| Formula | Symmetry | Case | Functional | Remark | Result | measured |
|---|---|---|---|---|---|---|
| 4H-SiC | P63mc | - | HSE06+BSE | - | refractive index at 589 nm with excitons 2.702 | refractive index 2.6 (4H) |
| ScZrRh6 | P4/mmm | - | HSE12 | - | density of states within about 0.2 eV of the Fermi level 0.579 states/eV per atom | - |
| rhombohedral cesium rubidium aluminum fluoride Cs2RbAlF6 | R-3, rhombohedral | on the lattice of Cs2RbRhF6 | r²SCAN | - | static permittivity 9.4 | - |
| tetragonal Mg-Rh-Ni compound Mg4RhNi | P4/mmm, tetragonal | - | SevenNet-l3i5 (machine-learned potential) | without LO-TO splitting | top optical phonon 285 cm⁻¹ | - |
| trigonal Ta2Ti2CN | P3m1, trigonal | - | PBEsol+DMFT | - | largest lasting moment of a d shell in the paramagnet 0.155 μB; largest instantaneous moment of a d shell 1.561 μB; mass enhancement of the quasiparticles 1.144 | - |
| orthorhombic scandium zirconium nitride Sc2ZrN2 | Immm, orthorhombic | - | r²SCAN | - | electron-phonon coupling constant λ 0.406; electrons' mean free path at 300 K 5.064 nm | - |
| tetragonal Nb-Mo-Co compound Nb2MoCo | P4/mmm, tetragonal | +2.4% uniaxial strain along [001] | r2SCAN+rVV10 | - | net moment 0.34 μB per atom | - |
| orthorhombic InAlBAs3 | Pmn21, orthorhombic | - | r²SCAN | without LO-TO splitting | top optical phonon 590 cm⁻¹ | - |
| cubic Cd-Rh-Ni-Pb compound CdRhNiPb | F-43m, cubic | - | LDA | without LO-TO splitting | top optical phonon 171 cm⁻¹ | - |
| AlN | F-43m | at 8 GPa | PBEsol on HSE06 bands with spin–orbit coupling | - | electron mobility at 300 K (mean over directions) 574.1 cm²/(V s); hole mobility at 300 K (mean over directions) 25.26 cm²/(V s) | AlN (P63mc) at ambient pressure: electron mobility 426 cm²/(V s), hole mobility 14 cm²/(V s) (298 K) |
| alpha-GeTe | R3m, rhombohedral | +2.25% shear strain between [0001] and [1-100] | optB88-vdW | doubtful: the differences between the cells may be largely numerical noise or rounding; without LO-TO splitting | top optical phonon 148 cm⁻¹ | unstrained GeTe (rhombohedral, R3m): highest zone-centre phonon 123 cm⁻¹ (A1 mode, Raman) |
| tetragonal B3As2Sb | I-4m2, tetragonal | - | GGA-PBEsol | - | lowest optical phonon at the zone centre (negative if imaginary) 132.1 cm⁻¹; mean lattice thermal conductivity at 300 K 289.0 W/(m K); lattice thermal conductivity across the c axis at 300 K 351.9 W/(m K); mean lattice thermal conductivity at 300 K with a single isotope of each element 348.0 W/(m K) | - |
| trigonal hafnium zirconium titanium nitride HfZrTiN3 | P3m1, trigonal | - | LDA | - | density of states within about 0.2 eV of the Fermi level 0.352 states/eV per atom | - |
| CrB-type VB | - | -0.8% uniaxial strain along [010] | r²SCAN | - | volume 8.9 Å³ per atom | unstrained VB (Cmcm): volume 9.43 Å³/atom (diffraction) |
| VFeF6 | R-3 | -1% biaxial strain in the (0001) plane | GGA-PBEsol | - | lattice constant a 5.292 Å; lattice constant c 13.33 Å; density 3.401 g/cm³; mean distance to the nearest neighbour 1.883 Å; shortest distance from F to its first shell of neighbours 1.871 Å; longest distance from F to its first shell of neighbours 1.970 Å | - |
| orthorhombic calcium oxide CaO2 | Immm, orthorhombic | -1.5% biaxial strain in the (100) plane | r²SCAN | - | energy relative to the unstrained cell 3.229 meV/atom; mean in-plane stress, positive in tension -2.675 GPa | - |